Calculated properties

cubic perovskite strontium titanium trioxide
functional: LDA
G$_{VRH}$: 124.7 GPa
Young's modulus E in the Hill approximation: 310.0 GPa
elastic constant C$_{11}$: 381.9 GPa
elastic constant C$_{12}$: 111.0 GPa
elastic constant C$_{44}$: 118.0 GPa
experiment: shear modulus = 117 GPa (perovskite, isotropic aggregate value), Young's modulus = 285 GPa, C11 = 316 GPa (cubic, single crystal, 298 K, adiabatic), C12 = 102 GPa (single crystal), C44 = 123 GPa (cubic, single crystal)

Hf$_{3}$Zr$_{3}$O$_{2}$ [C2, no. 5], biaxially strained by +1% in the (001) plane
functional: PBE
average volume per atom: 18.0 A^3/atom